Within r2SCAN0, HgIn2Te4 (I-42m) (on the r2SCAN+rVV10 structure) is found to have a computed band gap of 2.01 eV. In the lab, HgIn2Te4 (I-42m) shows a band gap of 0.9 eV (defect stannite, single crystal, 300 K, direct, E perpendicular to c, electroreflectance).
Within HSE06 hybrid DFT, spinel mercury indium sulfide (on the r2SCAN structure) is found to have a computed band gap of 1.42 eV. When it is measured, the band gap is 2.0 eV (spinel).
Within PBE0, ZnIn2Te4 (I-4) (on the r2SCAN+rVV10 structure) is found to have a computed band gap of 2.33 eV. As measured, ZnIn2Te4 (I-4) has a band gap of 1.4 eV (indirect, photoconductivity).
Be₃Al₂Si₆O₁₈ beryl was studied in HSEsol, where its computed band gap equals 7.27 eV. Experiment gives Be3Al2Si6O18 (P6/mcc) a band gap of 8.9 eV (single crystal, 300 K, estimate from VUV reflection and luminescence excitation spectra).
Within r2SCAN0, SrMn2As2 (P-3m1) is found to have a computed band gap of 2.06 eV.
ThOTe (P4/nmm) (on the r2SCAN structure) was studied in an optimally tuned hybrid with spin-orbit coupling (remark: it relaxed far from the starting structure), where its computed band gap equals 1.35 eV. In experiments on it, the optical gap is 1.45 eV (at an unstated temperature, by optical absorption, on a single crystal).
bismoclite (bismuth oxychloride) (on the r2SCAN+rVV10 structure) was studied in QSGW with the vertex, where its computed band gap equals 4.26 eV. When it is measured, the band gap is 3.2 eV (approximate value).
Within HSE06, corrected for spin-orbit coupling, Tl2Hg3S4 (C2/c) is found to have a computed band gap of 2.48 eV. Experiment gives Tl2Hg3S4 (C2/c) an optical gap of 2.05 eV (at an unstated temperature).
B₃Cd₄LuO₁₀ (Cm) (on the r2SCAN structure) was studied in B3LYP, where its computed band gap equals 4.08 eV.
Within HSE06 hybrid DFT, Cs₂Ag₂TiS₄ (cesium silver titanium sulfide) (P4₂/mcm) is found to have a computed band gap of 2.47 eV. Experiment gives Cs2Ag2TiS4 (P42/mcm) a band gap of 2.44 eV (optical absorption).
iron phosphorus trisulfide (C2/m) was studied in r2SCANh, where its computed band gap equals 1.84 eV.
bytízite (Cu₃SbSe₃) was studied in r2SCANh, where its computed band gap equals 1.35 eV. In experiments on it, the optical gap is 0.95 eV (roughly, from a Tauc plot for an indirect gap, at room temperature, by optical absorption, on a powder).
half-Heusler HoNiSb (on the r2SCAN structure) was studied in LC-ωPBE (remark: 4f levels left out), where its computed band gap equals 4.00 eV. In experiments on HoNiSb (F-43m), the band gap is 0.15 eV (thermal activation gap).
Pb2Nb2O3(SeO3)4 (C2/c) (on the r2SCAN structure) was studied in HSE06 hybrid DFT, where its computed band gap equals 3.86 eV. As measured, Pb2Nb2O3(SeO3)4 (monoclinic) has a band gap of 3.15 eV.
Within QSGW, ilmenite sodium bismuthate (R3̄) (on the r2SCAN structure) is found to have a computed band gap of 4.23 eV. In experiments on it, the band gap is 2.62 eV.
Within HSE06+D3, baddeleyite-type hafnium oxide is found to have a computed band gap of 5.76 eV. In the lab, it shows a band gap of 5.8 eV (monoclinic).